{"formula": "NdFeCuSi3", "sg": "P-6m2, hexagonal", "xc": "PET-OMat-S (machine-learned potential)", "V/N [A^3/atom]": 15.0}
{"formula": "W2AlN", "sg": "P63/mmc", "case": "-3% biaxial strain in the (11-20) plane", "xc": "PET-OMat-S (machine-learned potential)", "V/N [A^3/atom]": 12.6}
{"formula": "Ca3MnO4", "sg": "C2/m, monoclinic", "case": "-0.5% biaxial strain parallel to (010)", "xc": "rigid-ion Morse (force field)", "V/N [A^3/atom]": 12.9}
{"formula": "TaCoSi2", "sg": "Pmmm, orthorhombic", "xc": "GGA-PBEsol", "V/N [A^3/atom]": 12.9}
{"formula": "Nd2Mn5B4", "sg": "Pbam", "xc": "GGA-PBE", "V/N [A^3/atom]": 12.0}
{"formula": "M'-YTaO4", "sg": "P2/c, monoclinic", "case": "+0.8% uniaxial deformation along [100]", "experiment": "unstrained YTaO4 (P2/c): volume = 12.21 Å³/atom (diffraction)", "xc": "MACE-MPA-0+D3(BJ) (machine-learned potential)", "V/N [A^3/atom]": 12.5}
{"formula": "L10 NiFe", "sg": "P4/mmm", "case": "+2% biaxial strain in the (110) plane", "experiment": "unstrained NiFe (P4/mmm): volume = 11.49 Å³/atom (diffraction)", "xc": "LDA", "V/N [A^3/atom]": 10.5}
{"formula": "Hf2TiRuN4", "sg": "Pmmm, orthorhombic", "xc": "PET-OMat-S (machine-learned potential)", "V/N [A^3/atom]": 10.8}
{"formula": "B20 CoGe", "sg": "P213", "xc": "LAK", "V/N [A^3/atom]": 12.5}
{"formula": "Mn3CoN", "sg": "R3m, rhombohedral", "xc": "PET-OMat-S (machine-learned potential)", "V/N [A^3/atom]": 10.8}
{"formula": "double perovskite Ba2CaMoO6", "case": "-1.5% biaxial strain parallel to (001)", "experiment": "unstrained Ba2CaMoO6 (Fm-3m): volume = 14.71 Å³/atom (diffraction)", "xc": "GGA-PBE", "V/N [A^3/atom]": 14.8}
{"formula": "Ag11CuSn4", "sg": "Pmm2, orthorhombic", "case": "+1.2% biaxial strain parallel to (001)", "xc": "GGA-PBE", "V/N [A^3/atom]": 19.2}